Simulation summary

We ran rev-vdW-DF2 on tetragonal magnesium sulfide (MgS) [P4/nmm, tetragonal] and found that its volume is 20.4 Å³/atom. In experiments on MgS (Fm-3m), the volume is 17.61 Å³/atom (diffraction).
We ran AM05 on HfTi2InB [P4/mmm] and found that its volume is 16.8 Å³/atom.
When tetragonal Hf-Zr-Bi compound HfZrBi [I4/mmm, tetragonal] is calculated with HSE, the volume is 23.3 Å³/atom.
When IrCu2Al4 [Cmmm] is calculated with r²SCAN, the elastic Debye temperature is 502.2 K.
When La6Zn4AlIn [I4/mmm] is calculated with GGA-PBEsol, the density of states within about 0.4 eV of the Fermi level is 0.912 states/eV per atom, the shear modulus (Hill average) is 25.05 GPa, the Young's modulus (Hill average) is 64.85 GPa, the elastic constant C11 is 97.20 GPa, the elastic constant C12 is 14.57 GPa and the elastic constant C13 is 45.20 GPa.
We ran LDA on MgCN2 [R-3m] (-1% uniaxial strain along [0001]) and found that its energy relative to the unstrained cell is 1.266 meV/atom and its uniaxial stress, positive in tension is -3.672 GPa.
We ran PET-MAD-S 1.6 (machine-learned potential) on chalcopyrite CuBSe2 [I-42d, tetragonal] (+0.5% (001) biaxial strain) and found that its volume is 17.0 Å³/atom.
We ran SevenNet-l3i5 (machine-learned potential) on Y2In [P63/mmc] and found that its volume is 28.6 Å³/atom. As measured, it has a volume of 28.26 Å³/atom (diffraction).
When HfNi2Si2 [I4/mmm] (+1% uniaxial strain along [001]) is calculated with r²SCAN, the computed band gap is 0.00 eV.
When orthorhombic zirconium sulfide (ZrS2) [Pbca, orthorhombic] is calculated with GGA-PBEsol, the volume is 19.3 Å³/atom.
When tetragonal calcium yttrium indium oxide (CaY2InO) [P4/mmm, tetragonal] is calculated with GGA-PBEsol, the resistivity times mean free path, ρλ (in the basal plane) is 19.88 10⁻¹⁶ Ω m², the resistivity times mean free path, ρλ (along c) is 36.12 10⁻¹⁶ Ω m², the Poisson's ratio (Hill average) is 0.211, the longitudinal speed of sound in a polycrystal is 5.301 km/s, the transverse speed of sound in a polycrystal is 3.207 km/s and the elastic Debye temperature is 380.9 K.
We ran HSE12s on trigonal indium gallium aluminum nitride (In2GaAlN4) [P3m1, trigonal] (in the Sc2GaAlN4 lattice) and found that its computed band gap is 1.92 eV.